Simulation summary

| Formula | Space group | System | Method | Remark | Result | experiment |
|---|---|---|---|---|---|---|
| Fe$_{2}$GaC | P-6m2 | - | r2SCAN | - | N(E) within ~0.4 eV of E$_{F}$ 0.468 states/eV per atom; largest atomic spin magnetic moment 1.611 μ_B | - |
| BN | P-6m2 | +1% uniaxial strain along [1-100] | rev-vdW-DF2 | - | calculated bandgap energy 4.24 eV | unstrained BN (P-6m2): optical gap 6.04 eV (deep-UV cryogenic micro-photoluminescence of the exciton) |
| Mo$_{3}$VSe$_{8}$ | P-6m2 | - | LDA | - | magnetization M 0.04 μ_B/atom | - |
| CdSnGePAs | P1 | - | PBEsol | without LO-TO splitting | highest Γ-point phonon frequency 324 cm^-1 | - |